Simulation summary

When hafnium zirconium titanium oxide (HfZr2TiO8) (#6) ((001)-plane biaxial strain: -3%) is calculated with PBE, the computed bandgap energy is 3.53 eV. When scandium indium gallium nitride (Sc3InGaN5) (#160) is calculated with LDA, the V/N is 10.8 A^3/atom. We ran PBE on copper thallium tin arsenide (CuTlSn2As4) (#82) (at 3 gigapascals) and found that its V/N is 26.4 A^3/atom. When Au4Ag5Sn3 (P3m1) (+1.2% biaxial strain in the (0001) plane) is calculated with PBEsol, the V/N is 18.8 A^3/atom. We ran HSE06 on tin sulfide (SnS2) (#122) and found that its computed direct band gap is 2.900 eV. In the lab, SnS2 (P-3m1) shows a smallest direct gap of 2.88 eV (optical measurement). When LaSb2 (Cmce) (+2.4% biaxial strain in the (001) plane, other dimensions held) is calculated with PET-OMat-S (machine-learned potential), the ΔE vs. the undeformed cell is 14.94 meV/atom and the avg. in-plane stress (+ = tension) is 2.995 GPa. When HfO2 (Pca21) (-1.6% uniaxial strain along [010]) is calculated with vdW-DF, the ΔE vs. the undeformed cell is 2.833 meV/atom and the axial stress under uniaxial loading (tensile positive) is -4.828 GPa. We ran PBEsol on NbCrGe (P3m1) and found that its E_form is 0.22 eV atom⁻¹. We ran PBEsol on a two-dimensional structure of silver gallium bromide (AgGaBr4) and found that its ionization energy is 6.21 eV. We ran GW (G0W0 from LDA) on indium aluminum antimonide (InAl2Sb3) (#156) and found that its computed bandgap energy is 1.04 eV. We ran PBE on cuprite Cu2O (uniaxial [110] strain of +3%) (remark: without LO-TO splitting) and found that its ω_max(Γ) is 610 cm⁻¹. When unstrained Cu2O (Pn-3m) is measured, the highest zone-centre phonon is 79 meV (Γ4- (Γ15-) mode). We ran PET-MAD-S 1.6 (machine-learned potential) on In4AlGa3N7P (Pm) (+1.5% biaxial strain in the (001) plane) and found that its ΔE vs. the undeformed cell is 4.632 meV/atom and its avg. in-plane stress (+ = tension) is 3.427 GPa. When Cd3ZnSe2Te2 (#8) is calculated with r²SCAN, the minimum first-shell coordination distance d_min of Cd is 2.663 angstrom and the longest Cd–X distance (X = first-shell neighbor) is 2.826 angstrom. When zinc-blende GaAs (F-43m) (+3% biaxial strain in the (001) plane) is calculated with revPBE, the ΔE vs. the undeformed cell is 12.65 meV/atom and the avg. in-plane stress (+ = tension) is 2.699 GPa. We ran PBE on niobium vanadium nitride (NbVN2) (#156) and found that its average electron speed at the Fermi level is 2.605 10⁵ m/s. We ran PBEsol on SiSe2 (#152) and found that its E_form is -0.30 eV atom⁻¹. Experiment gives SiSe2 (phase not stated) a formation enthalpy of -177.6 kJ/mol, or -0.6136 eV/atom (single crystal, 298.15 K, fluorine combustion calorimetry).